At the DD-RSH-CAM level, tetragonal GeO$_2$ shows a calculated largest eigenvalue gap in the neighborhood of the Fermi level of 5.534 eV and a calculated ε(lowest unoccupied) − ε(highest occupied) of 5.534 eV. In the lab, it shows a band gap of 4.68 eV (rutile, 10 K, optical absorption).

According to DFT-HSE06, a neutral Li vacancy in RbLiBr$_2$ in No. 71 (supercell of 40 atoms) has a calculated largest eigenvalue gap in the neighborhood of the Fermi level of 3.986 eV, a calculated ε(lowest unoccupied) − ε(highest occupied) of 1.484 eV, a total spin magnetic moment of the cell of 1 Bohr magnetons and a maximum local spin moment of 0.373 Bohr magnetons.

At the DFT-r2SCAN level, a substitutional S impurity at the O site in Cu$_2$CdO$_4$ in No. 88 (1-in-16 replacement) shows a calculated largest eigenvalue gap in the neighborhood of the Fermi level of 0.411 eV and a calculated ε(lowest unoccupied) − ε(highest occupied) of 0.411 eV.

At the DFT-HSE06 level, a substitutional Pb impurity at the Ga site in chalcopyrite AgGaSe$_2$ in No. 122 (1-in-8 replacement) shows a calculated largest eigenvalue gap in the neighborhood of the Fermi level of 0.675 eV and a calculated ε(lowest unoccupied) − ε(highest occupied) of 0.000 eV. When undoped AgGaSe2 (I-42d) is measured, the band gap is 1.8 eV.

According to DFT-HSE06, RaSrCdSb2 in Cmc21 has a calculated largest eigenvalue gap in the neighborhood of the Fermi level of 0.971 eV and a calculated ε(lowest unoccupied) − ε(highest occupied) of 0.971 eV.

According to TM, tungsten-site tantalum in K3HWOS4 in No. 31 (1/4 substitution) has a calculated largest eigenvalue gap in the neighborhood of the Fermi level of 2.456 eV and a calculated ε(lowest unoccupied) − ε(highest occupied) of 0.052 eV.

According to CAM-B3LYP, Cd$_3$Zn$_4$S$_3$Te$_4$ in No. 160 has a calculated largest eigenvalue gap in the neighborhood of the Fermi level of 3.156 eV and a calculated ε(lowest unoccupied) − ε(highest occupied) of 3.156 eV.

According to DFT-HSE06, BeZn$_3$O$_4$ in No. 31 has a calculated largest eigenvalue gap in the neighborhood of the Fermi level of 3.478 eV and a calculated ε(lowest unoccupied) − ε(highest occupied) of 3.478 eV.

At the DFT-HSE06 level, P substituting for O (site 2 of 2) in SrZrO3 in Pnma (1 in 24) shows a calculated largest eigenvalue gap in the neighborhood of the Fermi level of 1.665 eV, a calculated ε(lowest unoccupied) − ε(highest occupied) of 1.628 eV, a total spin magnetic moment of the cell of 1 Bohr magnetons and a maximum local spin moment of 0.489 Bohr magnetons.

At the HISS level, SrMoGeO$_5$ in No. 15 (remark: doubtful) shows a calculated largest eigenvalue gap in the neighborhood of the Fermi level of 2.302 eV.

At the DFT-HSE06 level, a substitutional Ga impurity at the Cu site in Cu$_2$ZnSiS$_4$ in No. 31 (Ga doping level: 25%) shows a calculated largest eigenvalue gap in the neighborhood of the Fermi level of 2.080 eV and a calculated ε(lowest unoccupied) − ε(highest occupied) of 2.080 eV. Experiment gives undoped Cu2ZnSiS4 (orthorhombic, wurtzite-derived, Pmn21) a band gap of 3.04 eV.

According to M06-SX, a substitutional Cu impurity at the Mn site in UMnO$_4$ in No. 74 (1-in-4 replacement) (remark: doubtful) has a calculated largest eigenvalue gap in the neighborhood of the Fermi level of 0.690 eV, a calculated ε(lowest unoccupied) − ε(highest occupied) of 0.690 eV, a total spin magnetic moment of the cell of 14 Bohr magnetons and a maximum local spin moment of 4.472 Bohr magnetons.

According to EV93, a substitutional Bi impurity at the P site in BeGePAs in No. 24 (1-in-16 replacement) has a calculated largest eigenvalue gap in the neighborhood of the Fermi level of 0.969 eV and a calculated ε(lowest unoccupied) − ε(highest occupied) of 0.969 eV.

According to rev-vdW-DF2, a substitutional Cl impurity at the S site in Ga$_4$TeSe$_2$S in No. 156 (1-in-4 replacement) (remark: doubtful: the moment doesn't fit the electron count, so bands are partly filled on this k-mesh) has a calculated largest eigenvalue gap in the neighborhood of the Fermi level of 0.263 eV and a calculated ε(lowest unoccupied) − ε(highest occupied) of 0.000 eV.

According to HISS, a substitutional Se impurity at the Br site (5-fold site) in K$_2$NiBr$_5$ in No. 107 (1-in-20 replacement) (remark: doubtful) has a calculated largest eigenvalue gap in the neighborhood of the Fermi level of 1.327 eV.

At the PBEsol+D3 level, NaLiCO3 in P-62m shows a calculated largest eigenvalue gap in the neighborhood of the Fermi level of 4.286 eV and a calculated ε(lowest unoccupied) − ε(highest occupied) of 4.286 eV.

At the DFT-HSE06 level, Cl substituting for Te (site 3 of 8) in Cd7ZnTe8 in P3m1 (1 in 24) shows a calculated largest eigenvalue gap in the neighborhood of the Fermi level of 1.176 eV and a calculated ε(lowest unoccupied) − ε(highest occupied) of 0.000 eV.

According to HSE06+D3(BJ), Zr substituting for Bi (site 3 of 3) in Bi3InTe6 in Cm (1 in 9) has a calculated largest eigenvalue gap in the neighborhood of the Fermi level of 0.548 eV and a calculated ε(lowest unoccupied) − ε(highest occupied) of 0.000 eV.

According to HSE06+D3(BJ), a substitutional Se impurity at the S site in ZnPS$_3$ in No. 148 (1-in-24 replacement) has a calculated largest eigenvalue gap in the neighborhood of the Fermi level of 3.262 eV and a calculated ε(lowest unoccupied) − ε(highest occupied) of 3.262 eV. In experiments on undoped ZnPS3 (C2/m), the band gap is 3.4 eV.

According to DFT-HSE06, a freestanding sheet of BSe has a calculated largest eigenvalue gap in the neighborhood of the Fermi level of 3.542 eV and a calculated ε(lowest unoccupied) − ε(highest occupied) of 3.542 eV.

According to DFT-HSE06, MgZn$_3$S$_4$ in No. 25 has a calculated largest eigenvalue gap in the neighborhood of the Fermi level of 3.593 eV and a calculated ε(lowest unoccupied) − ε(highest occupied) of 3.593 eV. Experimentally, Zn0.75Mg0.25S (alloy, P63mc) has a band gap of 3.95 eV (film, 300 K, optical transmission).

At the HISS level, a substitutional Bi impurity at the Se site in a sheet of Si$_2$Se (1-in-16 replacement) shows a calculated largest eigenvalue gap in the neighborhood of the Fermi level of 0.870 eV, a calculated ε(lowest unoccupied) − ε(highest occupied) of 0.870 eV, a total spin magnetic moment of the cell of 1 Bohr magnetons and a maximum local spin moment of 0.333 Bohr magnetons.

At the DFT-HSE06 level, Sn2GeSi2 in P1 shows a calculated largest eigenvalue gap in the neighborhood of the Fermi level of 0.783 eV and a calculated ε(lowest unoccupied) − ε(highest occupied) of 0.783 eV.

At the DFT-HSE06 level, Pb substituting for Sb in Na2BiSbTe4 in P2/m (1 in 4) shows a calculated largest eigenvalue gap in the neighborhood of the Fermi level of 1.374 eV and a calculated ε(lowest unoccupied) − ε(highest occupied) of 0.000 eV.

At the r2SCANh level, a neutral O vacancy in LiTiNO in Pmmn (32-atom cell) (remark: doubtful: the moment doesn't fit the electron count, so bands are partly filled on this k-mesh) shows a calculated largest eigenvalue gap in the neighborhood of the Fermi level of 1.173 eV, a calculated ε(lowest unoccupied) − ε(highest occupied) of 0.000 eV, a total spin magnetic moment of the cell of 1 Bohr magnetons and a maximum local spin moment of 0.135 Bohr magnetons.

At the DFT-HSE06 level, As substituting for Se in Zn3S2Se in P3m1 (1 in 4) (remark: doubtful) shows a calculated largest eigenvalue gap in the neighborhood of the Fermi level of 2.017 eV, a total spin magnetic moment of the cell of 0.000 Bohr magnetons and a maximum local spin moment of 0.000 Bohr magnetons.

At the PBEsol0 level, a substitutional H impurity at the O site in Li$_2$O in No. 225 (1-in-16 replacement) shows a calculated largest eigenvalue gap in the neighborhood of the Fermi level of 6.339 eV, a calculated ε(lowest unoccupied) − ε(highest occupied) of 0.000 eV, a total spin magnetic moment of the cell of 1 Bohr magnetons and a maximum local spin moment of 0.022 Bohr magnetons. When undoped Li2O (Fm-3m) is measured, the band gap is 8.0 eV (single crystal).

According to r2SCAN50, SrO$_2$ in No. 63 has a calculated largest eigenvalue gap in the neighborhood of the Fermi level of 7.760 eV and a calculated ε(lowest unoccupied) − ε(highest occupied) of 7.760 eV.

According to DFT-HSE06, zinc-site silver in kesterite copper zinc germanium sulfide in No. 82 (1/4 substitution) has a calculated largest eigenvalue gap in the neighborhood of the Fermi level of 1.758 eV and a calculated ε(lowest unoccupied) − ε(highest occupied) of 0.000 eV. When undoped Cu2ZnGeS4 (I-4) is measured, the band gap is 2.25 eV (single crystal, spectroscopic ellipsometry at room temperature).

According to mTASK, Ba$_2$OsHO$_6$ in No. 8 (remark: not the ground state) has a calculated largest eigenvalue gap in the neighborhood of the Fermi level of 1.214 eV and a calculated ε(lowest unoccupied) − ε(highest occupied) of 0.384 eV.

At the DD-RSH-CAM level, NaLiTe in No. 189 shows a calculated largest eigenvalue gap in the neighborhood of the Fermi level of 3.556 eV and a calculated ε(lowest unoccupied) − ε(highest occupied) of 3.556 eV.

According to DFT-HSE06, a substitutional Bi impurity at the Te site in CaYCuSTe$_2$ in No. 63 (1-in-12 replacement) (remark: doubtful) has a calculated largest eigenvalue gap in the neighborhood of the Fermi level of 0.393 eV, a total spin magnetic moment of the cell of 0.250 Bohr magnetons and a maximum local spin moment of 0.056 Bohr magnetons.